Crystal; Symmetry; System; Theory; Result; experimental value
CaPtAl; -; (10-10) film, about 12 Å thick (on the ordered crystal's own axes); DFT-PBEsol; work function Φ 2.68 eV; -
ordered Sc4CNSe0.5S1.5; #12; -; DFT-r2SCAN; E_f -1.83 eV/atom; -
α-tin(II) selenide; #62; two-dimensional crystal, number of layers: 2; DFT (LDA); electron affinity (EA) 3.90 eV; SnSe (orthorhombic (GeS-type, Pnma)): electron affinity 4.03 eV ((100) face, photoemission plus optical absorption)
ordered Sn0.0625Ge0.5625Si0.375; #160; neutral antisite tin on the silicon sublattice (Sn_Si) (site 5 of 6), supercell size: 48 atoms, reference: pure elements; DFT-PBEsol; formation energy E_f 0.17 eV; -